In<sub>2</sub>Ga<sub>2</sub>As<sub>3</sub>Sb (R3m), -1.5% uniaxial deformation along [0001] | GFN1-xTB (tight binding) | ΔE vs. the undeformed cell: 1.459 meV per atom | axial stress under uniaxial loading (tensile positive): -1.142 GPa
MgCoTe<sub>4</sub> (P2<sub>1</sub>/c) | PBEsol | V/N: 24.1 Å^3/atom
TiSn<sub>4</sub>S<sub>10</sub> (P-3m1) | LDA | theoretical lowest direct band-gap energy E<sub>dir</sub>: 0.516 eV
InAl<sub>5</sub>N<sub>6</sub> (P3m1), (0001)-plane biaxial strain: -0.8% | HSE06@PBE | theoretical bandgap: 2.70 eV
RuPb<sub>2</sub>TaO<sub>6</sub> (Fm-3m), (111)-plane biaxial strain: -3% | PBEsol | D(E) averaged from about 0.2 eV below to about 0.2 eV above E<sub>F</sub>: 0.335 states/eV per atom | spin polarization near the Fermi level: -71.98 % | highest spin moment of any atom: 0.575 μB
SnMoS4 (P-6m2), +1.5% uniaxial strain along [0001] | PBE+D3(BJ) (remark: without LO-TO splitting) | ω<sub>max</sub>(Γ): 426 cm⁻¹
CuBiTe<sub>2</sub> (P3m1) | PBE | V/N: 33.6 Å^3/atom
GeTiO4 (Cmmm) | PET-OMat-S (machine-learned potential) | V/N: 10.3 Å^3/atom
Te (tellurium) (C2/m), at 2 GPa | MS2 | D(E) averaged from about 0.4 eV below to about 0.4 eV above E<sub>F</sub>: 0.534 states/eV per atom
B<sub>4</sub>AlP<sub>4</sub>As (Imm2) | PBEsol | theoretical bandgap: 0.00 eV
Al8Te3Se3S2 (Pm) | rSCAN | electron band mass: 0.57 mₑ
antiperovskite Ca3PbO (Pm-3m), at 1 GPa | RPBE+D3 | V/N: 23.2 Å^3/atom [observed: Ca3PbO (Pm-3m) at ambient pressure: volume = 22.77 Å³/atom (diffraction)]
CuCr<sub>2</sub>S<sub>4</sub> (copper thiochromite) (P2/m) | LDA (remark: doubtful: it includes the strain energy of another functional's geometry) | structural energy difference relative to the I41/amd form: 104.8 meV per atom
HgZn<sub>2</sub>Sn<sub>3</sub>P<sub>6</sub> (P-4m2), (001)-plane biaxial strain: +3% | r2SCAN | theoretical bandgap: 0.15 eV
BaMnSb2 (I4/mmm) | PW91 (remark: not the ground state) | D(E) averaged from about 0.2 eV below to about 0.2 eV above E<sub>F</sub>: 0.818 states/eV per atom | spin polarization near the Fermi level: -17.25 % | highest spin moment of any atom: 3.819 μB [observed: ordered moment = 3.95 μB (for Mn, at 4 K, by neutron diffraction, on a single crystal)]
cubic lanthanum aluminum oxide, +1% uniaxial deformation along [110] | PBE+D4 | harmonic mean of the directional hole effective masses: 0.858 mₑ